DFT results

[DFT-r2SCAN] CaLu2HfO6 [P-1, No. 2]: cell volume per atom = 12.5 Å3/atom
[HSEsol] TlGaSe2 [I4/mcm, No. 140]: cell volume per atom = 25.4 Å3/atom [measured: volume = 26.01 Å³/atom (diffraction)]
[r2SCAN+D4] NbBr4 [Cc]: cell volume per atom = 28.9 Å3/atom [measured: NbBr4 (C2/m): volume = 28.93 Å³/atom (298 K, diffraction)]
[DFT-PBEsol] Bi2O3 [P-3m1, No. 164]: cell volume per atom = 15.2 Å3/atom [measured: Bi2O3 (P-421c): volume = 16.91 Å³/atom (diffraction)]
[DFT-r2SCAN] K4CrAgAs3 [P21/m]: cell volume per atom = 31.0 Å3/atom
[DFT-HSE06] Pb2ZnWO6 [R-3, No. 148]: cell volume per atom = 12.8 Å3/atom
[r2SCAN+U] La2MgFeO6 [P21/c]: cell volume per atom = 12.0 Å3/atom
[DFT-r2SCAN] La4Cr3Ru3O18 [P-3]: cell volume per atom = 12.2 Å3/atom
[r2SCAN+rVV10] Rb2Pd3S4 [Fmmm, No. 69]: cell volume per atom = 24.1 Å3/atom
[DFT-r2SCAN] Na2Bi2MnTe5 [P2/m, No. 10]: cell volume per atom = 32.7 Å3/atom
[r2SCAN+rVV10] RbLuCl4 [P2/c, No. 13]: cell volume per atom = 30.7 Å3/atom
[r2SCAN+U] K2MnF5 [P4/mmm]: cell volume per atom = 17.1 Å3/atom
[r2SCANh] Cd5(BO3)3F [Cm, No. 8]: cell volume per atom = 11.9 Å3/atom [measured: volume = 12.13 Å³/atom (293 K, diffraction)]
[DFT-HSE06] thortveitite-type Zn2P2O7: cell volume per atom = 10.9 Å3/atom [measured: Zn2P2O7 (C2/c): volume = 10.96 Å³/atom (diffraction)]
[DFT-r2SCAN] MgNi3O4 [Pm-3m]: cell volume per atom = 9.1 Å3/atom
[r2SCANh] BaHgO2 [Pnnm, No. 58]: cell volume per atom = 20.9 Å3/atom [measured: BaHgO2 (P6322): volume = 20.59 Å³/atom (diffraction)]